tetragonal Sr₂NiIrO₅ (P4/mmm, no. 123)
functional: r2SCAN
formation enthalpy: -1.85 eV per atom

FeF3 (C2221)
functional: r2SCAN+U
calculated min. direct gap: 3.61 eV

hexagonal Laves phase WBe₂
functional: r2SCAN
ρ_calc: 10.75 g/cm³
decomposition energy ΔE_d (compound minus competing phases): -97 meV/atom
E_coh: 5.51 eV per atom
N(E_F): 0.31 per eV per atom
lab value: density 10.744 g/cm³ (X-ray density)

spinel HgAl₂S₄
functional: r2SCAN
net magnetization: 0.00 μB/atom

triclinic MnCl₂ (P-1, no. 2)
functional: PBE
net magnetization: 0.00 μB/atom

rhombohedral RbLiY₂Se₄ (R-3m, no. 166)
functional: r2SCAN+rVV10
ρ_calc: 4.61 g/cm³
decomposition energy ΔE_d (compound minus competing phases): 6 meV/atom
E_coh: 4.74 eV per atom

orthorhombic BaMg₂O₃ (Immm, no. 71)
functional: r2SCAN
ρ_calc: 4.90 g/cm³
decomposition energy ΔE_d (compound minus competing phases): 46 meV/atom
E_coh: 5.19 eV per atom

Na2S (Pnma), compare: structure
functional: PBE
PBE-optimized volume: 21.73 A^3/atom
energy of formation calculated with the PBE functional: -1.044 eV per atom
lab value: Na2S (Fm-3m): volume 23.39 Å³/atom (diffraction), formation enthalpy -89.8 kcal/mol (291 K)

rhombohedral Ba₃Bi₂O₆ (R-3, no. 148)
functional: PBE
ρ_calc: 6.46 g/cm³
decomposition energy ΔE_d (compound minus competing phases): 24 meV/atom
E_coh: 4.67 eV per atom

rhombohedral K₄ZnAs₂ (R-3m, no. 166)
functional: r2SCAN+rVV10
net magnetization: 0.00 μB/atom

hexagonal Pa₂O₅ (P6₃/mmc, no. 194), spin polarization neglected
functional: r2SCAN+U
ρ_calc: 9.46 g/cm³
lab value: Pa2O5 (cubic fluorite-related, Fm-3m): density 11.14 g/cm³

LiFeSiO4 (Pna21)
functional: r2SCAN+U
atomic volume: 12.2 A^3/atom

orthorhombic BaBe₄O₅ (Fmm2, no. 42)
functional: r2SCAN
ρ_calc: 3.71 g/cm³
decomposition energy ΔE_d (compound minus competing phases): 66 meV/atom
E_coh: 6.03 eV per atom

ZrIr (Pnma)
functional: r2SCAN
G: 56 GPa
Young's modulus: 154 GPa

orthorhombic YCoSn (Pnma, no. 62), spin polarization neglected
functional: r2SCAN
ρ_calc: 7.34 g/cm³
E_coh: 4.46 eV per atom
N(E_F): 0.63 per eV per atom

K2Ga2Te3 (C2/m)
functional: r2SCAN+rVV10
atomic volume: 33.8 A^3/atom

YMnCo4 (P-6m2)
functional: r2SCAN
atomic volume: 14.3 A^3/atom

monoclinic Th₄Mn₆Ge₄C₃ (C2/m, no. 12)
functional: r2SCAN
formation enthalpy: -0.54 eV per atom

orthorhombic NaLuHf₂O₆ (Pmc2₁, no. 26)
functional: r2SCAN+rVV10
formation enthalpy: -3.60 eV per atom

cubic Cs₂CdFe(CN)₆ (Fm-3m, no. 225)
functional: r2SCAN+rVV10
ρ_calc: 3.23 g/cm³
decomposition energy ΔE_d (compound minus competing phases): 24 meV/atom
E_coh: 5.38 eV per atom

cubic TiS₂ (Fd-3m, no. 227)
functional: HSE06
formation enthalpy: -1.43 eV per atom
lab value: TiS2 (P-3m1): formation enthalpy -407 kJ/mol (powder, thermochemical tables of Kubaschewski et al.)

orthorhombic VFeSi (Pnma, no. 62)
functional: r2SCAN
net magnetization: 0.00 μB/atom

NiSO4·H2O (C2/c)
functional: PBE
formation enthalpy: -1.11 eV per atom

rhombohedral AcOF (R-3m, no. 166)
functional: r2SCAN+rVV10
formation enthalpy: -4.18 eV per atom

triclinic SbS₂ClF₆ (P1, no. 1)
functional: rev-vdW-DF2
formation enthalpy: -1.56 eV per atom

BaLaBiMnO6 (P-1)
functional: r2SCAN+U
formation enthalpy: -2.49 eV per atom

triclinic Nb₂F₉ (P1, no. 1)
functional: r2SCAN
remark: the magnetic order is undecided
net magnetization: 0.09 μB/atom

NaGaTeO5 (P-1)
functional: r2SCAN
formation enthalpy: -1.59 eV per atom

BaNi2Si2 (Cmcm)
functional: r2SCAN
ρ_calc: 5.23 g/cm³
decomposition energy ΔE_d (compound minus competing phases): -44 meV/atom
E_coh: 4.73 eV per atom
N(E_F): 0.31 per eV per atom

B11 TiCu
functional: r2SCAN
ρ_calc: 6.56 g/cm³
decomposition energy ΔE_d (compound minus competing phases): -10 meV/atom
E_coh: 4.43 eV per atom
N(E_F): 0.58 per eV per atom
lab value: TiCu (amorphous): density 6.25 g/cm³

monoclinic ZnCr₂O₂Cl₄ (P2₁/c, no. 14)
functional: r2SCAN+rVV10
atomic volume: 18.3 A^3/atom

monoclinic AuSnAs (C2, no. 5)
functional: r2SCAN
atomic volume: 25.2 A^3/atom